First-principles data

Compound; Space group; System; Method; Remark; Result; observed
LiZnP; F-43m; -; PBEsol; -; volume per atom 15.1 Å3/atom; volume = 16.08 Å³/atom (diffraction)
Ca3GeS4; Pmm2, No. 25; -; PET-OMat-S (machine-learned potential); without LO-TO splitting; highest Γ-point phonon frequency 268 cm^-1; -
KTaO3; Pm-3m; started as P4mm; DSH; -; calculated lowest direct band-gap energy E_dir 4.915 eV; smallest direct gap = 4.35 eV (single crystal, spectroscopic ellipsometry)
HgMoO4; C2/c; +2.4% uniaxial strain along [100]; PBEsol; -; "energy relative to the unstrained structure 3.424 meV atom⁻¹; σ (uniaxial, tension positive) 3.480 GPa"; -